First-principles data

With r2SCAN, we obtain for Fe5Co3Ni2 (Cmmm, no. 65) (+2% biaxial strain in the (001) plane) a magnetic moment of 2.1 μB/atom.
With WC, we obtain for IrAs (P63/mmc) a theoretical band gap of 0.0 eV.
With PBEsol, we obtain for a sheet of GeSe (-1.5% biaxial strain in its plane) (remark: without LO-TO splitting) a highest zone-center phonon of 233 cm-1.
Calculations on PdNi3GeSi3 (Pm, no. 6) (+2% biaxial strain in the (100) plane) with r2SCAN yield a volume of 13 Å³/atom.
Calculations on zinc-blende InSb with PET-OMat-S+D3(BJ) (machine-learned potential) yield a volume of 35 Å³/atom. Experimentally, InSb (F-43m) has a volume of 33.98 Å³/atom (diffraction).
Calculations on ZrNbCSi (R3m, no. 160) with PBEsol yield a volume of 15 Å³/atom.
Calculations on Si2CGe (P3m1, no. 156) (-0.75% uniaxial strain along [0001]) with PBE yield a mean transverse strain of 0.371 %.
With PBE, we obtain for Sr3Ni2O5 (Immm, no. 71) (-2.4% biaxial strain in the (100) plane) a largest spin moment on one atom of 0.127 μB, an energy relative to the unstrained cell of 13.85 meV/atom and a mean in-plane stress, positive in tension of -6.864 GPa.
With WC, we obtain for Co3ZnF8 (P2/m) (-3% uniaxial strain along [010]) a magnetic moment of 0.8 μB/atom.
Calculations on YScN2 (P4/mmm, no. 123) with RPBE yield a bulk modulus of 165 GPa.
With PBE, we obtain for In2AsSb (P3m1, no. 156) (on the lattice of In2PSb) a bulk modulus of 53 GPa.
Calculations on t-HfO2 (+1.6% uniaxial strain along [100], other dimensions held) with B3LYP yield a theoretical smallest direct gap of 6.604 eV. Experimentally, unstrained HfO2 (monoclinic, P21/c) has a smallest direct gap of 5.61 eV (powder, 300 K, diffuse reflectance).